formula, symmetry, case, method, remark, result, experiment
WSe2, -, 2D form, GGA-PBEsol, -, in-plane ⟨Y2D⟩ 124.6 N/m, -
MoPdGe, P-62m, "(10-10) biaxial strain, ε = +3%", PET-OMat-S (machine-learned potential), -, volume 15.9 Å³/atom, -
10H-SiC, P3m1, uniaxial strain ∥ [0001]: -2%, GFN1-xTB (tight binding), -, volume 11.1 Å³/atom, unstrained SiC (P3m1): volume 10.34 Å³/atom (diffraction)
SnGeSiN4, Pm, -0.5% biaxial strain in the (100) plane, GGA-PBE, -, distance from silicon to the furthest atom in its first coordination sphere 1.832 Å; out-of-plane strain normal to (100) 0.391 %, -
ZrSi2O6, C222, "(010) biaxial strain, ε = +4.5%", PET-MAD-S 1.6 (machine-learned potential), -, volume 17.5 Å³/atom, -
Li2PtC2, P-3m1, uniaxial strain ∥ [11-20]: +0.5%, r²SCAN, -, strain-induced change in total energy 0.006 meV per atom; uniaxial tensile stress (negative in compression) -0.073 GPa, -
Ca2Mg4PBi3, Cm, -, GGA-PBE, -, calculated minimum direct band gap 0.461 eV, -
Zr2MoRu3Si3, Amm2, -, PET-OMat-S (machine-learned potential), -, ΔEf -0.75 eV atom⁻¹, -
wurtzite InSb, P63mc, -, PET-OMAD-S (machine-learned potential), -, lowest Γ-point phonon frequency excluding acoustic modes (imaginary reported as negative) 33.65 1/cm, -
MnFe4Co3, Pm, uniaxial strain ∥ [001]: -1%, DFT-LDA, -, N(E) within ~0.2 eV of EF 1.265 states/eV per atom; electron spin polarization in an energy window around EF -3.38 %; maximum site-projected spin moment 2.399 μB, -
KLiCoO2, C2/m, -, PBE+U, -, volume 13.2 Å³/atom, -
WMo3, P2/m, "+4.5% uniaxial deformation along [100], cell otherwise fixed", SCAN, -, calculated electronic band gap 0.00 eV, -
MnFePtNi, Pmm2, "(001) biaxial strain, ε = -1%", DFT-LDA, -, total magnetic moment per atom 0.00 Bohr magnetons per atom, -
PtVGeSi, Pm, "(001) biaxial strain, ε = -3%", rev-vdW-DF2, -, "N(E) within ~0.2 eV of EF 0.612 states/eV per atom; strain-induced change in total energy 19.55 meV per atom; average in-plane normal stress (+ tensile, − compressive) -7.066 GPa", -
EuNi2As2, I4/mmm, "(001) biaxial strain, ε = -1.6%", GGA-PBE, doubtful, N(E) within ~0.2 eV of EF 0.930 states/eV per atom; electron spin polarization in an energy window around EF 40.94 %, -
KNaVNbO6, Pmmm, -, SevenNet-l3i5 (machine-learned potential), -, lowest Γ-point phonon frequency excluding acoustic modes (imaginary reported as negative) -512.1 1/cm, -
Cd5SeTe4, I-4, -, HSE06@PBE, -, calculated electronic band gap 1.41 eV, "Cd5SeTe4 (alloy, F-43m): band gap 1.43 eV (photoluminescence)"
GeSc2Se2Te2, Imm2, -, PET-OMAD-S (machine-learned potential), -, lowest Γ-point phonon frequency excluding acoustic modes (imaginary reported as negative) -69.76 1/cm, -
TiSiC2, P3m1, -, PET-OMat-S (machine-learned potential), -, lowest Γ-point phonon frequency excluding acoustic modes (imaginary reported as negative) -52.65 1/cm, -
ZrTi4N5, Immm, at 6 GPa, AM05, -, N(E) within ~0.2 eV of EF 0.379 states/eV per atom, -
CaAl2ZrO6, Imm2, -, MACE-MPA-0 (machine-learned potential), -, volume 10.3 Å³/atom, -
HfZr2TiO8, C222, -, r²SCAN, -, lattice parameter a 5.574 Å; unit-cell edge length b 10.42 Å; c lattice constant 5.580 Å; mass per unit volume 5.502 g/cm^3; average nearest-neighbor distance 2.012 Å; smallest first-neighbour distance of hafnium 2.070 Å, -
LiBe2SnGe, P4/nmm, -, r²SCAN, doubtful, N(E) within ~0.2 eV of EF 0.159 states/eV per atom, -
W4S5Se3, P3m1, "(0001) biaxial strain, ε = -2%", PET-OMAD-S+D3(BJ) (machine-learned potential), -, volume 16.8 Å³/atom, -